formula	space group	system	functional	remark	result	experiment
NaZr2AsTe2	R-3m	(11-20) surface, 4.0 Å film	PBEsol	-	vacuum work function 4.17 eV	-
Nb2CN	Cmc21, orthorhombic	-	r2SCAN	-	heat of formation -0.82 eV atom⁻¹	-
Cu3AgBi2O8 (copper silver bismuth oxide)	P-1, triclinic	-	PBEsol	-	net spin moment 0.04 μB/atom	-
Mn2Fe2Co3	Imm2	(100) surface, 6.1 Å film	PBEsol	doubtful	average nearest-neighbor distance ⟨d_NN⟩ 2.372 angstrom; film thickness t from the outermost nuclear positions 5.079 angstrom; min. internuclear distance 2.310 angstrom	-
Ti2SnN (titanium tin nitride)	R3m, rhombohedral	-	MS-B86bl	-	N(E) within ~0.2 eV of E_F 0.577 states/eV per atom; average Fermi velocity 3.882 10⁵ m/s	-
Ru-Ir compound RuIr	Pmma, orthorhombic	(001) slab, 14.1 Å film	r2SCAN+rVV10	-	vacuum work function 5.44 eV	-
D022 VAl3	-	Fe(V), 11.1% Fe	SCAN	-	N(E) within ~0.4 eV of E_F 0.213 states/eV per atom; spin polarization near the Fermi level 11.10 %; M_tot per cell 2.333 Bohr magnetons; largest local spin magnetic moment μ_spin 2.412 Bohr magnetons	-
MgMoF6 (magnesium molybdenum fluoride)	C2/m, monoclinic	two-dimensional crystal, 2 layers	r2SCAN+D3(BJ)-ATM	-	largest local spin magnetic moment μ_spin 1.263 Bohr magnetons	-
ErTiGe (erbium titanium germanide)	P4/nmm, tetragonal	-	r2SCAN	-	N(E) within ~0.2 eV of E_F 1.990 states/eV per atom; spin polarization near the Fermi level -82.99 %; largest local spin magnetic moment μ_spin 2.586 Bohr magnetons	ordered moment 8.6 μB (for Er, give or take 0.2, at 2 K, by neutron diffraction, on a powder)
Ba2NiF6 (barium nickel fluoride)	P-3m1, trigonal	-	LDA+U	-	largest local spin magnetic moment μ_spin 1.739 Bohr magnetons	Ba2NiF6 (tetragonal, I4/mmm): ordered moment 1.9 μB (for Ni, 4.2 K)
Sc4SbTe3	I4/mmm	(100) surface, 5.8 Å film	LDA	-	vacuum work function 4.03 eV	-
TaNb3N5	Cm	-	PBEsol	-	volume per atom 11.0 Å^3/atom	-
CsPbCl2Br	Cmmm, orthorhombic	Tl(Pb), 1 in 6	LDA	-	substitution energy 1.15 eV	-
Sr-Ca-La-Ir compound Sr2CaLaIr	P4/mmm, tetragonal	Au(Ir), 1 in 6	PBEsol	-	N(E) within ~0.4 eV of E_F 0.830 states/eV per atom	-
Ru-Pt-Ag-Al compound RuPtAgAl6	P4mm, tetragonal	-	r2SCAN	-	volume per atom 17.7 Å^3/atom	-
Zr-Co-Rh-Ni compound Zr4Co3Rh3Ni6	Fmmm, orthorhombic	-	r2SCAN	-	net spin moment 0.28 μB/atom	-
LaCrFeP2 (lanthanum chromium iron phosphide)	I-4m2, tetragonal	-	PBEsol+DMFT	-	max. long-lived d moment (PM state) 1.570 Bohr magnetons; instantaneous d-shell moment (maximum over sites) 2.463 Bohr magnetons	-
BaPdO3 (barium palladium oxide)	C2/m, monoclinic	(100) slab, 9.7 Å film	SOGGA	-	ionization potential (IP) 3.59 eV	-
alpha-TiCr2	-	In(Cr), 1 in 16	r2SCAN	-	N(E) within ~0.4 eV of E_F 0.804 states/eV per atom	-
Na2PdCl6 (sodium palladium chloride)	R-3, rhombohedral	-	SevenNet-0+D3(BJ) (machine-learned potential)	-	shear modulus (VRH average) 5.71 GPa; aggregate Young's modulus Y (VRH) 15.46 GPa; C11 31.77 GPa; C12 16.51 GPa; C13 11.10 GPa; C33 23.01 GPa	-
Na2HgSnSe4	I-4	-	LDA	doubtful: it includes the strain energy of another functional's geometry	heat of formation -0.58 eV atom⁻¹	-
Fe-In-Sn-Pb compound Fe6In2Sn3Pb	Imm2, orthorhombic	-	PBEsol	not the ground state	volume per atom 17.4 Å^3/atom	-
In-Sn-Bi compound In9Sn2Bi	P4/mmm, tetragonal	neutral Sn(In) (site 1 of 4), 24-atom cell, from the pure elements	HSE06	doubtful: it includes the strain energy of another functional's geometry	formation energy 0.18 eV	-
Sb2Te3	P-3m1, trigonal	two-dimensional crystal, 3 layers	HSE06+D3	-	computed band-gap energy 0.75 eV	bulk Sb2Te3 (R-3m): band gap 0.3 eV (300 K)